DFT results

Calculations on Ag2BeGeSe4 (Aem2) with r2SCAN yield a V/N of 23.4 Å³ per atom.
Calculations on SnCu2Tl2Se4 (C2/m) with r2SCAN yield a V/N of 24.2 Å³ per atom.
Calculations on VTaMnGe (F-43m) with PBEsol yield a V/N of 13.7 Å³ per atom.
Calculations on In5P2BiSb2 (R3m) with SevenNet-0 (machine-learned potential) yield a V/N of 32.9 Å³ per atom.
Calculations on CdAl5 (Pmma) with r²SCAN+SOC yield a V/N of 17.4 Å³ per atom.
Calculations on C8H26Al2N4 (P-1) ((001) plane strained biaxially by -1%) with rVV10 yield a V/N of 8.1 Å³ per atom.
Calculations on Hg2Cd3SSe4 (R3m) with MACE-MPA-0 (machine-learned potential) yield a V/N of 29.8 Å³ per atom.
In the lab, C6H22Cl4N2Sn (P-1) shows a volume of 10.92 Å³/atom (297 K, diffraction). Calculations on C6H22Cl4N2Sn (P-1) with r²SCAN+D3(BJ) yield a V/N of 10.3 Å³ per atom.
Calculations on AlNb5C2 (P-6m2) with PBEsol yield a V/N of 14.6 Å³ per atom.
In experiments on unstrained MoGe2 (Pnma), the volume is 15.65 Å³/atom (diffraction). With vdW-DF-cx, we obtain for β-MoGe2 (I4/mmm) (+1.5% strain applied along the [100] axis) a V/N of 15.3 Å³ per atom.
Calculations on Co3MoW2 (Pmm2) (external pressure of 1.5 GPa) with r2SCAN yield a V/N of 12.9 Å³ per atom.
With rev-vdW-DF2, we obtain for ZrPtSe3Te (Cm) (at 1.5 GPa) a V/N of 24.0 Å³ per atom.
With GFN1-xTB (tight binding), we obtain for Ir7Sn (Fm-3m) (+0.8% uniaxial strain along [110]) a V/N of 14.9 Å³ per atom.
With LDA, we obtain for Ga2CoIr2FeZr2 (P-4m2) a V/N of 14.3 Å³ per atom.
Calculations on In6P3AsSb2 (P3m1) with LDA yield a V/N of 27.9 Å³ per atom.
With r2SCAN, we obtain for Mn3B (Pnma) a V/N of 11.8 Å³ per atom.
With PBEsol, we obtain for U2RhIn8 (P4/mmm) (remark: not the ground state) a V/N of 22.8 Å³ per atom.
With PBEsol, we obtain for Hf2SrBaO6 (I-42m) a V/N of 14.0 Å³ per atom.
Calculations on Fe2Pt3Ni2 (Cm) with r2SCAN yield a V/N of 13.3 Å³ per atom.
Calculations on In4AgTa5 (P4/mmm) with r2SCAN yield a V/N of 19.0 Å³ per atom.
Calculations on Mo2ZrSe8 (C2/m) with rev-vdW-DF2 yield a V/N of 25.5 Å³ per atom.
With LDA, we obtain for AlZnTi (P63/mmc) a V/N of 14.7 Å³ per atom.
Calculations on ZnLi2GeO4 (I-42m) with SevenNet-l3i5 (machine-learned potential) yield a V/N of 11.2 Å³ per atom.
Calculations on C18H16N2S4 (P-1) with r²SCAN+D3(BJ) yield a V/N of 11.1 Å³ per atom.
Calculations on Ti2CoCu (I4/mmm) with r²SCAN+rVV10 yield a V/N of 13.6 Å³ per atom.
Calculations on AlInSe2 (I-42d) with PBEsol yield a V/N of 26.4 Å³ per atom.
In the lab, TiNaS2 (R-3m) shows a volume of 17.87 Å³/atom (diffraction). With LDA, we obtain for TiNaS2 (P-3m1) a V/N of 17.1 Å³ per atom.
Calculations on NiRuDy (Imma) ((100) plane strained biaxially by -2.4%) with PET-OMat-S (machine-learned potential) yield a V/N of 16.1 Å³ per atom.
With SevenNet-0 (machine-learned potential), we obtain for BiCuSr (P4/nmm) a V/N of 28.0 Å³ per atom.
With PBEsol, we obtain for Co4SrP3 (P4/mmm) a V/N of 14.0 Å³ per atom.
Calculations on Mn2ZnGa (I4/mmm) with PBEsol yield a V/N of 12.5 Å³ per atom.
Experiment gives Zr3N4 (I-43d) a volume of 10.94 Å³/atom (diffraction). With HSE06, we obtain for Zr3N4 (Pnma) a V/N of 12.3 Å³ per atom.